{"formula": "ordered RbNaTe₀.₅Se₀.₅", "sg": "P4mm", "xc": "r²SCAN+rVV10", "electron band mass [mₑ]": 0.26}
{"formula": "Ga₄Mn₃CaO₁₂", "sg": "Im-3", "xc": "r²SCAN+U", "remark": "metallic, and in good metals electrons carry most of the heat", "Pugh ratio (K/G)": 2.31, "longitudinal elastic wave velocity (v_l) [km s⁻¹]": 7.61, "shear-wave speed c_s [km s⁻¹]": 3.99, "average sound velocity [km s⁻¹]": 4.46, "θ_D [K]": 616, "minimum lattice thermal conductivity κ_min [W/m·K]": 1.9}
{"formula": "alpha-CuNa₂P₂O₇", "xc": "HSE06 hybrid DFT", "calculated band gap [eV]": 4.14}
{"formula": "AgNa₂P₂O₇", "sg": "C2/c", "xc": "r2SCAN meta-GGA", "calculated band gap [eV]": 0.96}
{"formula": "Mg₂AgCs₃Br₈", "sg": "P-3m1", "xc": "HSE06 hybrid DFT", "calculated band gap [eV]": 4.43}
{"formula": "C₁₄H₁₂O₂S₂", "sg": "P-1", "xc": "r²SCAN+rVV10", "avg. Bader vol. (C) [Å³]": 10.6, "avg. Bader vol. (H) [Å³]": 6.2, "avg. Bader vol. (O) [Å³]": 17.9, "avg. Bader vol. (S) [Å³]": 16.4}
{"formula": "Zr₃Sc₁₃", "sg": "Amm2", "xc": "r2SCAN meta-GGA", "number of electrons per f.u. not assigned to any atom": 0.43}
{"formula": "Re₄O₉Cl₈", "sg": "P-1", "xc": "r²SCAN+rVV10", "average volume per atom [Å³/atom]": 20.6, "measured": "volume 21.64 Å³/atom (diffraction)"}
{"formula": "C22H24CoN4O8", "sg": "P-1", "xc": "r²SCAN+rVV10", "mean Bader effective charge Q_B of N [e]": -1.34, "mean Bader effective charge Q_B of H [e]": 0.26, "mean Bader effective charge Q_B of Co [e]": 1.42, "mean Bader effective charge Q_B of C [e]": 0.35, "mean Bader effective charge Q_B of O [e]": -1.27}
{"formula": "Mg3Rh2Zn4", "sg": "C2/m", "xc": "r2SCAN meta-GGA", "L*": 77, "CIE a*": 2, "CIE 1976 b* coordinate": 0.00, "metric chroma C*_ab": 2}
{"formula": "KHgP3O9", "sg": "P212121", "xc": "r2SCAN meta-GGA", "potassium electric field gradient (V_zz) [×10²¹ V/m²]": 1.21, "EFG asymmetry (K)": 0.99, "K quadrupolar coupling constant C_Q (absolute value) [MHz]": 1.77, "highest K NQR frequency [MHz]": 1.02}
{"formula": "AlFeMnCr", "sg": "R3m", "xc": "r2SCAN meta-GGA", "d(log moment)/d(log volume)": 1.48, "bulk modulus B [GPa]": 103}
{"formula": "TiNbO4", "sg": "P21/c", "xc": "r²SCAN+U", "heat of formation [eV/atom]": -3.10}
{"formula": "C12H13NO3", "sg": "P21", "xc": "HSE06 hybrid DFT", "calculated minimum direct band gap [eV]": 4.29, "bandgap calculated with spin–orbit coupling (SOC) [eV]": 4.27}
{"formula": "In₃HgK", "sg": "I4mm", "xc": "r2SCAN meta-GGA", "heat of formation [eV/atom]": -0.23}
{"formula": "CuBi₅S₈", "sg": "C2", "xc": "r2SCAN meta-GGA", "modulus of rigidity (G) [GPa]": 22.4, "Young's modulus [GPa]": 57.5, "ν": 0.28, "density [g/cm3]": 6.54, "bulk modulus B [GPa]": 43.2, "universal anisotropy index (5G_V/G_R + K_V/K_R − 6)": 0.79}